DFT results

LDA predicts that CoNiAl<sub>2</sub> (P4/mmm, tetragonal) has a net magnetization of 0.06 μB/atom. GGA-PBE predicts that the point defect As<sub>Se</sub> in a sheet of FeSe (25% As substitution) (remark: doubtful) has a change in the in-plane area per atom of -1.841 %. Measurements on GeO2 (P42/mnm) find a volume of 9.26 Å³/atom (diffraction). rigid-ion Morse (force field) gives rutile GeO<sub>2</sub> (P4<sub>2</sub>/mnm, tetragonal) a volume of 9.4 Å^3/atom. In experiments on YTaO4 (P2/c), the optical gap is 5.1 eV (at an unstated temperature, from absorption and luminescence, on a powder). LDA predicts that the neutral point defect V<sub>O</sub> (next to 2 Ta) in YTaO<sub>4</sub> (I-4m2, tetragonal) (30-atom host supercell) has a calculated largest E<sub>g</sub> near the Fermi energy of 2.676 eV and a calculated ε(lowest unoccupied) − ε(highest occupied) of 0.000 eV. WC predicts that the (0 0 1) surface plane of Li (Fm-3m, cubic) (6.5 Å thick) has an electronic DOS in a window of about ±0.2 eV centered on the Fermi energy of 0.599 states/eV per atom. PET-MAD-S 1.6+D3(BJ) (machine-learned potential) predicts that the (11-20) surface plane of Zn<sub>5</sub>Se<sub>2</sub>Te<sub>3</sub> (R3m, rhombohedral) (4.2 Å thick) has an E<sub>surf</sub> of 0.41 J/m². r²SCAN gives the (11-20) surface plane of PrHg<sub>2</sub> (P6/mmm, hexagonal) (5.1 Å thick) (remark: not the ground state) a net magnetization of 1.30 μB/atom. r²SCAN+D3(BJ) gives Fe substituting for Zn in ZnIn2S4 (P63mc) (1 in 6) a ΔE<sub>sub</sub> of 0.98 eV. LDA predicts that the (1 0 0) surface plane of Co<sub>3</sub>Pd<sub>4</sub> (C2/m, monoclinic) (10.5 Å thick) has an electron work function of 5.13 eV. r²SCAN gives a neutral C vacancy in Si5C (P-6m2) (36-atom cell) an average outward relaxation of the first-neighbor shell around the defect of -0.230 Å and a largest displacement of a host atom of 1.582 Å. As measured, W (Im-3m) has a mean surface energy of 2.9 J/m². PET-MAD-S 1.6 (machine-learned potential) predicts that the (1 1 0) surface plane of W (13.4 Å thick) has an E<sub>surf</sub> of 3.51 J/m². GGA-PBEsol gives W<sub>4</sub>Ge<sub>3</sub>Si<sub>5</sub> (Cm, monoclinic) an electronic DOS in a window of about ±0.4 eV centered on the Fermi energy of 0.178 states/eV per atom.